First-principles data

| Crystal | Symmetry | System | Theory | Remark | Result | expt. |
|---|---|---|---|---|---|---|
| Sb2STe2 | R3m, #160 | +1.5% equibiaxial strain in (0001) | PBE+D3(BJ) | - | volume per atom 28.8 Å3/atom | - |
| WMoN2 | P-6m2, #187 | +1% equibiaxial strain in (0001) | PET-OMat-S (machine-learned potential) | - | E(ε) − E(0) 3.368 meV/atom; avg. in-plane stress (+ = tension) 5.138 GPa | - |
| Pb2GeTe3 | P3m1, #156 | - | PBEsol | - | volume per atom 30.9 Å3/atom | - |
| berndtite (SnS2) | P-3m1, #164 | -2.4% axial strain in the [1-100] direction | PBE+D3 | - | E(ε) − E(0) 4.875 meV/atom; σ_uniaxial (tensile > 0) -2.799 GPa | - |
| AgCoO4 | Amm2 | - | PBEsol | - | volume per atom 10.4 Å3/atom | - |
| ScInGa2O6 | R3 | +1.5% biaxial strain in the (0001) plane, other dimensions held | PET-MAD-S 1.6 (machine-learned potential) | - | E(ε) − E(0) 7.256 meV/atom; avg. in-plane stress (+ = tension) 7.000 GPa | - |
| Au5K | P6/mmm, #191 | - | LDA | - | volume per atom 20.1 Å3/atom | volume = 20.75 Å³/atom (diffraction) |
| AsFeNi2O6 | R3, #146 | - | PBE | - | maximum local spin moment 1.454 Bohr magnetons | - |
| Pr2O3 | P-3m1, #164 | - | r2SCAN | - | calculated electronic band gap 0.20 eV | band gap = 3.8 eV (hexagonal) |
| ZrPCl | P3m1, #156 | - | r²SCAN+rVV10 | - | volume per atom 23.9 Å3/atom | - |
| SSnO4 | Cmmm, #65 | - | PBEsol | - | volume per atom 11.2 Å3/atom | SSnO4 (Pnma): volume = 13.87 Å³/atom (diffraction) |
| Sn2Mo | P6_222, #180 | - | PET-OMat-S (machine-learned potential) | without LO-TO splitting | highest Γ-point phonon frequency 200 cm-1 | - |
| Hf2SSe3 | P-3m1, #164 | P-3m1 ordering, 12% unlike pairs | HSE06@PBE | - | calculated minimum direct energy gap 2.126 eV | Hf2SSe3 (alloy, P-3m1): band gap = 1.35 eV (300 K, optical absorption edge) |
| ZnPb2O3 | C2/m, #12 | at the lattice parameters of Sn2ZnO3 | r2SCAN | - | ⟨d_NN⟩ 2.082 Å; average distance from the Pb site to its 4 nearest neighbors 2.295 Å | - |
| MgSrBaTeO6 | F-43m, #216 | - | HSE06@PBE | - | calculated electronic band gap 4.03 eV | - |
| fluorite-type NbH2 | Fm-3m, #225 | - | LDA | - | density of electronic states g(E) within roughly 0.2 eV on either side of the Fermi level 0.314 states/eV per atom; Fermi velocity averaged over the Fermi surface 5.663 10⁵ m/s; modulus of rigidity (Hill average) 83.68 GPa; Young's modulus E in the Hill approximation 220.3 GPa; stiffness matrix element C11 297.1 GPa; stiffness matrix element C12 151.6 GPa | - |